DFT results

vanadium aluminum fluoride (VAlF5) (space group Immm), (001) face, d_slab = 7.6 Å / r²SCAN+D3(BJ)-ATM / highest spin magnetic moment among all atomic sites: 2.365 μ_B
SrMn2F6 (space group P-31m) / LAK / highest spin magnetic moment among all atomic sites: 4.607 μ_B
potassium manganese chloride (KMnCl3) (space group I4/mcm) / PBEsol / highest spin magnetic moment among all atomic sites: 4.303 μ_B; vs experiment: KMnCl3 (orthorhombic, Pnma): ordered moment 3.78 μB (for Mn, 1.4 K)
nickel zinc oxide (Ni4ZnO5), film, in (001) orientation,, ~7 Å thick ({110} of the parent cubic lattice), outermost Ni replaced by Mn / r2SCAN / highest spin magnetic moment among all atomic sites: 4.402 μ_B
strontium ruthenium cobalt oxide (SrRuCoO6) (space group P312) / mBJ / highest spin magnetic moment among all atomic sites: 0.861 μ_B
CrLiGe2O6 (space group C2/c) / r²SCAN+rVV10 / highest spin magnetic moment among all atomic sites: 2.509 μ_B; vs experiment: CrLiGe2O6 (monoclinic pyroxene, low-temperature, P21/c): ordered moment 2.33 μB (powder, for Cr, neutron diffraction)
strontium chromium oxide (Sr2CrO3) (space group Immm) / r2SCAN (remark: doubtful) / highest spin magnetic moment among all atomic sites: 3.500 μ_B
Mn2Ta2O7 (space group C2/m) / r2SCAN (remark: not the ground state) / highest spin magnetic moment among all atomic sites: 4.313 μ_B
iron carbide (Fe2C), film, in (010) orientation,, thickness ~10 Å, Mn replacing the outermost Fe atoms / PBEsol (remark: doubtful: differences from other cells or methods may come from unequal k-meshes, smearings or other settings) / highest spin magnetic moment among all atomic sites: 3.254 μ_B
potassium nickel fluoride (K2NiF4) (space group I4/mmm), (001) face, d_slab = 19.4 Å / HSE06 (remark: not the ground state) / highest spin magnetic moment among all atomic sites: 1.768 μ_B
titanium manganese oxide (TiMnO4) (space group I-4m2), (100) face, d_slab = 7.4 Å / PBEsol / highest spin magnetic moment among all atomic sites: 2.305 μ_B
MnCaGe2O7 (space group C2) / TASK / highest spin magnetic moment among all atomic sites: 3.080 μ_B
PdK2F3Cl (space group Amm2), neutral vacancy on the Pd sublattice, calculated in a cell of 28 atoms / r2SCAN / highest spin magnetic moment among all atomic sites: 0.536 μ_B
melilite-type Pr2Be2GeO7, (100) face, d_slab = 3.8 Å / r2SCAN (remark: not the ground state) / highest spin magnetic moment among all atomic sites: 1.869 μ_B
UPS (space group P4/nmm) / HSE06 / highest spin magnetic moment among all atomic sites: 1.851 μ_B; vs experiment: ordered moment 1.6 μB (ZrSiS type, for U)
NiVO4 (space group C2/m), (001) surface, 18.0 Å film / HSE06 / highest spin magnetic moment among all atomic sites: 1.016 μ_B